Simulation summary

Compound, Symmetry, System, measured, Theory, Static permittivity
tetragonal scheelite BiVO4, I41/a, +1% uniaxial strain along [001], "unstrained BiVO4 (C2/c): static permittivity 68 (polycrystal, microwave measurement at 5 GHz)", PBEsol, 55.1
CsScCdI6, P312, -, -, PBEsol, 8.7
Cs1 K3 O6 Pb4, R3, -, -, PBEsol, 10.6
Ag2 Ca1 S4 Si1, I222, -, -, r2SCAN, 14.4
H6 Li3 Na1 Rb2, C2, -, -, PBEsol, 10.3
rubidium niobate (RbNbO3), R3m, at the lattice parameters of KNbO3, "unstrained RbNbO3 (Amm2): static permittivity 76 (powder, 200 K, dielectric measurement)", r2SCAN, 33.3
La1 O9 Sr3 Y3, R3, -, -, r2SCAN, 18.7
10H-zinc sulfide, -, (0001) in-plane biaxial strain of -1.6%, "unstrained ZnS (β, F-43m): static permittivity 8.3", r2SCAN, 8.3